Simulation summary

When the (10-10) surface of KAlMo2O8 [P-3m1] (4.9 Å film) is calculated with GGA-PBE, the theoretical Eg (direct) is 0.721 eV.
When Ge2SSe [P21/m] is calculated with LDA, the theoretical Eg (direct) is 1.021 eV. As measured, Ge2SSe (alloy, Pnma) has a smallest direct gap of 1.38 eV (polarised absorption and photoreflectance).
When Ba3Sc2O6 [I4/mmm, #139] is calculated with HSE, the theoretical Eg (direct) is 3.509 eV.
We ran HSE06@PBE on the (001) surface of BaSiN2 [Cmce] (7.6 Å film) and found that its theoretical Eg (direct) is 2.997 eV. In experiments on bulk BaSiN2 (Cmce), the optical gap is 4.1 eV (roughly, at an unstated temperature).